Calculated properties

## Y₂Mg₃Zn₅ intermetallic (No. 38)
r²SCAN results
E_f: -0.17 eV atom⁻¹

## RuIr intermetallic (No. 187), -1% biaxial strain parallel to (101̄0)
GGA-PBE results
N(E) within ~0.2 eV of EF: 0.893 states/eV per atom
average vF: 5.456 10⁵ m/s
strain energy per atom: 6.458 meV atom⁻¹
mean biaxial stress (tension positive): -7.345 GPa

## potassium carbide (KC₈) (No. 191)
PET-OMat-S (machine-learned potential) results
V/N: 12.7 Å³ per atom

## hafnium nitride (Hf₃N₄) (No. 220)
GGA-PBE results
remark: doubtful: it includes the strain energy of another functional's geometry
E_f: -1.46 eV atom⁻¹

## rutile TiO₂
r²SCAN results
V/N: 10.5 Å³ per atom
experiment: volume = 10.40 Å³/atom (diffraction)

## ZrNb₇ intermetallic (No. 10), -2.25% biaxial strain parallel to (100)
GFN1-xTB (tight binding) results
remark: doubtful: the cell isn't fully relaxed
V/N: 20.3 Å³ per atom

## Ga3PAs2 (P3m1)
GW (G0W0 from LDA) results
computed lowest direct bandgap: 0.892 eV

## antifluorite Mg2Sn (Fm-3m), at 1 GPa
GGA-PBEsol results
lowest zone-center optical phonon frequency (negative if imaginary): 208.0 1/cm